Computed values

DFT (LDA) run on CsHgSbSe₃ (No. 36), ε_biax = -1% in the (100) plane finished: average electron effective mass = 0.19 m_0
DFT (LDA) run on ordered K₀.₅Li₀.₅Ta₀.₅Nb₀.₅O₃ (No. 146) finished: average electron effective mass = 1.27 m_0
DFT-PBE run on In2Al2S5O (C2), +2% uniaxial strain along [100] finished: average electron effective mass = 0.14 m_0
DFT-PBE run on TiSiC₂ (No. 186) finished: average electron effective mass = 0.37 m_0
DFT (LDA) run on Rb5SeCl3 (P-62m) finished: average electron effective mass = 0.43 m_0
TPSS run on h-BN, ε_biax = -1% in the (0001) plane finished: average electron effective mass = 0.52 m_0
DFT-PBE run on RbOH (No. 63), +2% (001) biaxial strain, out-of-plane dimension fixed finished: average electron effective mass = 0.49 m_0
DFT-r2SCAN run on ordered InP₀.₇₅As₀.₂₅ (No. 8), ε_biax = +0.5% in the (001) plane finished: average electron effective mass = 0.06 m_0
DFT (LDA) run on In2GaAlO6 (P-6m2) finished: average electron effective mass = 0.24 m_0
DFT-PBEsol run on orthorhombic perovskite BaPbO₃ (remark: doubtful: the gap is so narrow that the bands may be inverted) finished: average electron effective mass = 0.57 m_0
LAK run on ordered LuTa₀.₅Nb₀.₅O₄ (No. 3) finished: average electron effective mass = 4.09 m_0
rSCAN run on Tl₃SbS₃ (No. 160) finished: average electron effective mass = 0.41 m_0; vs measured: electron mass = 0.12 m_e (10 K, from exciton line shapes in wavelength-modulated reflection)
GLLB-SC run on cubic BaZrO₃, +1.2% strain applied along the [111] axis finished: average electron effective mass = 0.58 m_0
DFT-PBEsol run on InAl3O6 (Pm) finished: average electron effective mass = 0.50 m_0
rev-vdW-DF2 run on ordered PbS₀.₃₇₅Se₀.₆₂₅ (No. 6), ε_biax = +0.8% in the (001) plane (remark: doubtful) finished: average electron effective mass = 0.14 m_0
DFT (LDA) run on ordered WS₁.₂₅Se₀.₇₅ (No. 6), +3% (001) biaxial strain, out-of-plane dimension fixed finished: average electron effective mass = 0.42 m_0
BLYP run on Pb3SnTi2O9 (Cm), -0.5% uniaxial strain along [010] (remark: doubtful: the cell may not be fully relaxed) finished: average electron effective mass = 1.23 m_0
GLLB-SC run on ordered In₀.₂₅Al₀.₇₅P (No. 6), at 0.5 GPa finished: average electron effective mass = 0.33 m_0
DFT-PBEsol run on ordered Ga₀.₇₅Al₀.₂₅As (No. 8) finished: average electron effective mass = 0.05 m_0
DFT-r2SCAN run on BaCaMgTeO6 (F-43m) finished: average electron effective mass = 0.39 m_0
r2SCAN+D3(BJ) run on zinc-blende GaN (F-43m), +1.5% uniaxial strain along [001] finished: average electron effective mass = 0.17 m_0; vs measured: unstrained GaN (zincblende, F-43m): electron mass = 0.15 m_e
r2SCAN+SOC run on indium aluminum nitride In₂AlN₃ (No. 12) finished: average electron effective mass = 0.17 m_0
DFT-PBE run on LiGeTaO₅ (No. 15), -1.2% strain applied along the [010] axis finished: average electron effective mass = 1.01 m_0
DFT-PBEsol run on 14H-SiC, ε_biax = -1.2% in the (0001) plane finished: average electron effective mass = 0.47 m_0; vs measured: unstrained SiC (phase not stated): electron mass = 0.6 m_e